spinel Mg₂VO₄
functional: r²SCAN
average volume per atom: 10.3 A^3/atom

trigonal trimagnesium dibismuthide
functional: PBE
shear modulus μ: 15 GPa
modulus of elasticity in tension: 38 GPa
experiment: shear modulus 13.4 GPa (resonant ultrasound spectroscopy), Young's modulus 36 GPa (by resonant ultrasound spectroscopy)